Simulation summary

Compound & Space group & Case & expt. & Theory & Remark & Result \\
\hline
trigonal Br2 Cl1 Rb3 & P$\bar{3}$m1 & - & - & r2SCAN meta-GGA & - & elastic Debye temperature 149.6 K \\
trigonal ordered Cd$_{0.125}$Zn$_{0.875}$S$_{0.875}$Se$_{0.125}$ & P3m1 & - & - & PBEsol+D3(BJ) & - & volume 20 Å³/atom \\
MgCdZn4O6 & P3 & -3% biaxial strain in the (0001) plane & - & DFT (PBEsol) & - & volume 12 Å³/atom \\
SrSnSe2 & P4/mmm & - & - & vdW-DF & - & calculated smallest direct gap 0.507 eV \\
monoclinic Ag3 F7 Hf1 & Cm & uniaxially strained by +1.2% along [100] & - & HSE06 hybrid DFT & - & calculated smallest direct gap 3.490 eV \\
orthorhombic Ba1 Cu1 In1 S3 & Cmcm & - & - & WC & - & median energy of the optical transitions 4.312 eV \\
TiSiO4 & I41/a & - & - & revTPSS & doubtful & hole mass (harmonic mean over directions) 1.424 m_e \\
A15 V$_3$Ir & - & +4.5% shear, axes [110] and [001] & - & HSE06 hybrid DFT & doubtful & density of states within about 0.2 eV of the Fermi level 0.232 states/eV per atom \\
Na4LiI5 & R-3m & - & - & DFT (PBEsol) & - & formation energy -1.4 eV/atom \\
tetragonal Al1 Li1 Mg2 Se4 & I$\bar{4}$2m & - & - & MACE-MPA-0+D3(BJ) (machine-learned potential) & without LO-TO splitting & highest zone-center phonon 361 cm-1 \\
triclinic Ga1 In1 Se3 Te1 Zn1 & P1 & P1 chemical order, 100% hetero-pairs & - & HSE06 hybrid DFT & - & lattice constant a 5.894 Å; lattice constant b 5.887 Å; lattice constant c 6.906 Å; density 5.213 g/cm³; mean distance to the nearest neighbour 2.489 Å \\
alpha-MnSO$_4$ & - & - & ordered moment = 4.8 μB (for Mn, at 4.2 K, by neutron diffraction, on a polycrystal) & HSEsol & - & largest spin moment on one atom 4.627 μB \\
trigonal O6 Re1 Sr1 Te1 & P312 & - & - & HSE06 hybrid DFT & doubtful: the run may have ended in a false, metastable or unconverged electronic or spin state & calculated band gap 0.0 eV \\
tetragonal ordered Lu$_2$Sn$_{0.5}$Si$_{0.5}$S & I$\bar{4}$m2 & - & - & SevenNet-0 (machine-learned potential) & - & elastic constant C44 6.94 GPa; Poisson's ratio (Hill average) 0.368; longitudinal speed of sound in a polycrystal 3.753 km/s; transverse speed of sound in a polycrystal 1.717 km/s; elastic Debye temperature 203.1 K \\
tetragonal Ag1 Ba2 Cu1 F2 Te2 & P$\bar{4}$m2 & - & - & SevenNet-l3i5 (machine-learned potential) & - & formation energy -2.0 eV/atom \\
tetragonal Ag3 Au1 Ba2 Sn4 & P$\bar{4}$m2 & - & - & BEEF-vdW & - & volume 28 Å³/atom \\
In4Al3N2As5 & R3m & - & - & PET-MAD-S 1.6 (machine-learned potential) & without LO-TO splitting & highest zone-center phonon 713 cm-1 \\
KGaBiH & P3m1 & - & - & DFT (PBEsol) & - & calculated band gap 0.0 eV \\
tetragonal Bi3 Li4 Sb1 Sr4 & I4mm & uniaxially strained by +1.5% along [100] & - & r2SCAN meta-GGA & - & hole mass (harmonic mean over directions) 0.235 m_e; energy relative to the unstrained cell 1.175 meV/atom; uniaxial stress, positive in tension 0.848 GPa \\
rhombohedral As1 Hf1 Mg2 O6 & R3 & - & - & rMS-RPBEl & - & volume 11 Å³/atom \\
orthorhombic B4 Ca1 O7 & Cmcm & +3.6% equibiaxial strain in (001) & - & r2SCAN meta-GGA & - & calculated smallest direct gap 7.232 eV \\
Sr3Mg2Cu2As4 & P-3m1 & - & - & BEEF-vdW & - & electron effective mass 0.05 m_e \\
rhombohedral Co3 Zn4 & R$\bar{3}$m & - & - & SevenNet-l3i5 (machine-learned potential) & doubtful: the cells may differ in a second way, such as a distortion that only some of them made, so their differences needn't come from the stated change & formation energy 0.0 eV/atom \\
tetragonal Al2 Co3 & P4/mmm & +1.5% equibiaxial strain in (001) & - & DFT-LDA & - & density of states within about 0.2 eV of the Fermi level 0.759 states/eV per atom; spin polarisation near the Fermi level -41.90 %; largest spin moment on one atom 1.736 μB \\
orthorhombic Ag5 Ti1 & Cmmm & - & - & DFT-LDA & - & magnetic moment 0.2 μB/atom \\
tetragonal S1 Zr1 & P4/nmm & uniaxially strained by -1% along [100] & unstrained S1 Zr1 (P4/nmm): volume = 19.88 Å³/atom (diffraction) & r2SCAN meta-GGA & - & volume 18 Å³/atom \\
tetragonal Co3 Rh1 Sc4 & P4/mmm & - & - & HSE06 hybrid DFT & doubtful: it includes the strain energy of another functional's geometry & formation energy -0.5 eV/atom \\
cubic Bi1 In2 & Fm$\bar{3}$m & - & - & r2SCAN meta-GGA & - & volume 35 Å³/atom \\
HfCrRuAl & F-43m & +0.8% biaxial strain in the (111) plane & - & rSCAN & - & largest spin moment on one atom 3.267 μB \\
orthorhombic ordered Li$_{0.5}$Na$_{0.5}$BiTe$_2$ & Imma & Imma chemical order, 62% hetero-pairs & - & DFT (PBEsol) & - & formation energy -0.5 eV/atom \\
Cu3In2Bi & Amm2 & - & - & DFT (PBEsol) & - & formation energy 0.1 eV/atom \\
cubic In1 Ni3 & Pm$\bar{3}$m & +5.4% shear, axes [110] and [001] & unstrained In1 Ni3 (P63/mmc): band gap = 0 eV (a metal, no gap) & WC & - & calculated band gap 0.0 eV \\